InGaSSe (P3m1, No. 156)
functional: PBE+D3(BJ)
volume: 25.4 Å³/atom

Ti<sub>2</sub>Ag (I4/mmm, No. 139), at 1.5 GPa
functional: GGA-PBEsol
volume: 16.4 Å³/atom

NbW3S8 (Pmm2), at 8 GPa
functional: r2SCAN+D3(BJ)
volume: 16.4 Å³/atom

β-cristobalite SiO<sub>2</sub> (Fd-3m, No. 227)
functional: PBE+D2
volume: 17.3 Å³/atom
experiment: volume = 15.04 Å³/atom (diffraction)

SbTaS4 (Cm), at 1.5 GPa
functional: LDA
volume: 19.9 Å³/atom

TaW<sub>2</sub>Mo<sub>2</sub>C<sub>5</sub> (P3m1, No. 156), P3m1 order with 7% unlike pairs
functional: GGA-PBEsol
volume: 10.4 Å³/atom

cubic BaZrO3 (Pm-3m), +3% biaxial strain in the (001) plane
functional: AM05
volume: 15.4 Å³/atom
experiment: unstrained BaZrO3 (Pm-3m): volume = 14.73 Å³/atom (diffraction)

RuPtGeSi (Pmn2<sub>1</sub>, No. 31)
functional: r²SCAN
volume: 14.8 Å³/atom